Ta [Im-3m], +1% biaxial strain in the (111) plane, other dimensions held by DFT-LDA → density of states within about 0.2 eV of the Fermi energy 1.339 states/eV per atom, Fermi-surface average of v_F 6.076 10⁵ m/s, strain-induced change in total energy 5.178 meV atom⁻¹, average in-plane normal stress (+ tensile, − compressive) 4.559 GPa
Pd8Sn3 [C2/m, no. 12], +4.5% uniaxial strain along [100] by MVS → theoretical band gap 0.0 eV
Sn2SSeTe2 [P1, no. 1] by B3PW91 → theoretical band gap 1.4 eV
Ca2TiBiO6 [R3, no. 146] by MS2 → density of states within about 0.2 eV of the Fermi energy 0.324 states/eV per atom
In2CS [P-4m2, no. 115] by rVV10 → theoretical direct gap E_g,dir 0.327 eV
antiperovskite Sr3GeO [Pnma, no. 62] by evGW0@r2SCAN (remark: doubtful: the k-mesh, or the interpolation on it, may be too coarse) → theoretical band gap 0.8 eV
Au2CuSb4 [R-3m] by BEEF-vdW → E_form 0.1 eV atom⁻¹
Fe2PdPtTe8 [C2/m, no. 12], +1% biaxial strain in the (001) plane by PET-OMat-S (machine-learned potential) → strain-induced change in total energy 0.904 meV atom⁻¹, average in-plane normal stress (+ tensile, − compressive) 0.570 GPa
MnAg3 [Pm-3m, no. 221], on the lattice of MnPt3 by r2SCAN meta-GGA → net magnetic moment μ 1.1 μB/atom
BaHfN2 [P4/nmm, no. 129] by MS2 (remark: doubtful) → hole eff. mass (directional harmonic avg.) 0.496 mₑ
Hf4SnC3 [P63/mmc, no. 194] by r2SCAN meta-GGA → E_form -1.1 eV atom⁻¹
MoCo [R-3m, no. 166] by WC (remark: not the ground state) → theoretical band gap 0.0 eV
Ga3AlPAs3 [Pmm2, no. 25], +3% uniaxial strain along [100], other dimensions held by SCAN → strain-induced change in total energy 9.102 meV atom⁻¹, uniaxial stress σ (positive in tension) 4.252 GPa
Nb5Mn4Cu [P4/mmm, no. 123] by DFT (PBEsol) → E_form -0.1 eV atom⁻¹
NbPt4S6Se4 [P3m1, no. 156], +1.6% uniaxial strain along [11-20] by rev-vdW-DF2 → density of states within about 0.4 eV of the Fermi energy 0.281 states/eV per atom, strain-induced change in total energy 1.985 meV atom⁻¹, uniaxial stress σ (positive in tension) 2.026 GPa
HfZr2Co9 [R-3m] by SOGGA → density of states within about 0.4 eV of the Fermi energy 1.534 states/eV per atom
NbZnNO [P4/nmm] by r2SCAN meta-GGA → atomic volume 11 Å³/atom
C4F4S3 [P-1] by rVV10 → K_0 12 GPa
Rb4HClBr2 [P2/m, no. 10] by DFT (PBEsol) → atomic volume 36 Å³/atom
CdZr3N [Cmcm, no. 63] by DFT-LDA → density of states within about 0.2 eV of the Fermi energy 0.597 states/eV per atom
Pb5ZnSe6 [C2/m], +3% uniaxial strain along [001] by PET-OMAD-S (machine-learned potential) → strain-induced change in total energy 3.065 meV atom⁻¹, uniaxial stress σ (positive in tension) 1.209 GPa
ScRh4Al3 [R-3m, no. 166], on the lattice of ScRh4Ga3 by HISS → theoretical band gap 0.0 eV
Zr2TaS5Te [Cm, no. 8], +1% biaxial strain in the (001) plane, other dimensions held by vdW-DF2 → theoretical band gap 0.0 eV
Ti3SnO [Pm-3m, no. 221] by HSE06 hybrid DFT → theoretical band gap 0.0 eV
Ta4AuC2As [P-6m2, no. 187] by RPA@r2SCAN → E_form -0.6 eV atom⁻¹
C2H6Br2SSe [P21/c], at 1 GPa by r2SCAN+D3(BJ)-ATM → atomic volume 14 Å³/atom [experiment: C2H6Br2SSe (P21/c) at ambient pressure: volume 14.88 Å³/atom (100 K, diffraction)]
B4P3Bi [I-42m, no. 121] by DFT (PBEsol) (remark: doubtful) → average high-frequency dielectric constant 11.81, direction-averaged n(0) 3.436
Ni2Ag2Cu3Al3 [Cm, no. 8], at 12 GPa by DFT (PBEsol) → density of states within about 0.2 eV of the Fermi energy 0.365 states/eV per atom
corundum-type Ti2O3, +3% uniaxial strain along [1-100] by r2SCAN meta-GGA → mean strain normal to the load axis -0.970 %
VGe2 [P6222, no. 180] by r2SCAN meta-GGA → atomic volume 14 Å³/atom
MgZnLa2In2 [Cmme, no. 67] by DFT (PBEsol) (remark: doubtful: it relaxed to a cell whose proportions differ from the given one's by over 8%) → K_0 49 GPa
NbMoO5 [P4/n, no. 85], on the lattice of VMoO5 by AM05 → density of states within about 0.4 eV of the Fermi energy 0.358 states/eV per atom